Simulation summary

Crystal & Symmetry & System & Method & Remark & Result & experiment \\
\hline
RbAsF$_6$ & R$\bar{3}$ & -2.4% strain applied along the [0001] axis & HSE06@PBE & - & theoretical energy band gap 7.55 eV & - \\
VO2 & P-3m1 & - & PBE+D3(BJ) & - & V/N 10.9 Å³ per atom & VO2 (P21/c): volume = 9.79 Å³/atom (diffraction) \\
Bi2Te2S & - & sheet & HSE06 & - & theoretical energy band gap 1.47 eV & - \\
monoclinic WO$_3$ & P2$_1$/c & ε$_{biax}$ = +0.8% in the (001) plane & PBEsol & - & lattice parameter a 7.684 Å; b lattice parameter 7.558 Å; cell length c 7.663 Å; calculated density 6.920 g/cm3; average nearest-neighbour interatomic distance 1.811 Å; shortest bond length from W to its first coordination sphere 1.802 Å & WO3 (monoclinic, P21/c): a = 7.297, b = 7.528, c = 7.68 Å (powder, P21/n setting, XRD Rietveld refinement, on the paper's own axes); unstrained WO3 (P21/c): density = 7.16 g/cm³ (crystalline, approximate) \\
Ta$_3$Si & P4$_2$/n & +1.6% strain along [001], no Poisson relaxation & PET-OMAD-S (machine-learned potential) & - & strain energy per atom 3.752 meV atom⁻¹; uniaxial stress σ (positive in tension) 4.444 GPa & - \\
VWN2 & Imm2 & - & MACE-MPA-0 (machine-learned potential) & - & V/N 9.4 Å³ per atom & - \\
MoNbN2 & P3m1 & at 10 GPa & r2SCAN & - & theoretical energy band gap 0.00 eV & - \\
AlBiO$_3$ & Pmm2 & at a pressure of 6 GPa & WC & doubtful & theoretical energy band gap 0.00 eV & - \\
AgNO$_2$ & Imm2 & +2.4% strain applied along the [100] axis & r²SCAN+D3(BJ) & - & hole conductivity effective mass (directional harmonic mean) 1.674 m₀; strain energy per atom 0.422 meV atom⁻¹; uniaxial stress σ (positive in tension) 0.403 GPa & - \\
Nb$_4$TaN$_5$ & Cm & ε$_{biax}$ = -3% in the (001) plane & PET-MAD-S 1.6 (machine-learned potential) & - & V/N 10.4 Å³ per atom & - \\
cinnabar HgTe & - & at a pressure of 0.5 GPa & PBE0@PBE & - & theoretical minimum direct band gap 1.753 eV & HgTe (F-43m) at ambient pressure: band gap = 0.0 eV (300 K) \\
Zr$_3$NbO$_8$ & I4/mmm & - & r2SCAN & doubtful & density of states N(E) averaged over approximately E$_F$ ± 0.4 eV 0.340 states/eV per atom & - \\
AgCoRu$_2$ & Pmmm & - & PBE & doubtful & b lattice parameter 3.688 Å; cell length c 5.784 Å & - \\
TiSnSe4 & P2/m & -3% biaxial strain in the (100) plane, other dimensions held & PBE+D3(BJ) & - & theoretical energy band gap 0.00 eV & - \\
orthorhombic PtSi & - & - & r2SCAN & - & V/N 15.1 Å³ per atom & volume = 14.79 Å³/atom (diffraction) \\
Ge3Si & C2/m & - & PET-MAD-S 1.6 (machine-learned potential) & - & enthalpy of formation 0.02 eV/atom & - \\
PbCl2-type SnCl$_2$ & - & ε$_{biax}$ = +4.5% in the (100) plane & HSE06@PBE & - & theoretical minimum direct band gap 4.232 eV & unstrained SnCl2 (Pnma): band gap = 3.9 eV \\
WMoO6 & Amm2 & - & LDA & doubtful: the gap is so narrow that the bands may be crossed or inverted & theoretical minimum direct band gap 0.920 eV & - \\
sulvanite-type NbCu$_3$S$_4$ & P$\bar{4}$3m & - & HSE06 & - & theoretical energy band gap 2.68 eV & - \\
Sn$_3$GeSi$_2$ & P3m1 & - & PBEsol & - & V/N 27.4 Å³ per atom & - \\
Ca2SeSO2 & R3m & - & SevenNet-l3i5 (machine-learned potential) & - & enthalpy of formation -1.61 eV/atom & - \\
alumotantite (TaAlO$_4$) & - & ε$_{biax}$ = -1.6% in the (010) plane & MACE-MPA-0 (machine-learned potential) & - & lowest ω$_{opt}$(Γ) (< 0 if imaginary) 88.89 cm-1 & - \\
Zn$_2$SeTe & R3m & +3% strain applied along the [0001] axis & GLLB-SC & - & theoretical minimum direct band gap 0.931 eV & unstrained ZnSe0.5Te0.5 (alloy, F-43m): band gap = 2.12 eV \\
CuCoS2 & R-3m & - & WC & - & theoretical energy band gap 0.00 eV & - \\